First-principles data

According to DFT (LDA), Zr2S2SeTe (#156) (ε_biax = +1.5% in the (0001) plane) has a density of states within about 0.2 eV of the Fermi level of 0.260 states/eV per atom, an energy relative to the unstrained cell of 4.594 meV/atom and a mean in-plane stress, positive in tension of 2.025 GPa.
At the DFT (r2SCAN) level, Ga2PSb (#160) (+2.4% strain along the [0001] axis, no transverse cell relaxation) shows a mean distance to the nearest neighbour of 2.461 Å, a shortest distance from Sb to its first shell of neighbours of 2.586 Å and a longest distance from Sb to its first shell of neighbours of 2.699 Å.
At the MACE-MPA-0 (machine-learned potential) level, Sc2MgO4 (#160) (remark: without LO-TO splitting) shows a highest zone-center phonon frequency of 584 cm⁻¹.
At the DFT (LDA) level, CaSnN2 (I-42d) shows a theoretical band gap of 1.29 eV. As measured, CaSnN2 (R-3m) has a band gap of 2.3 eV (UV-vis diffuse reflectance).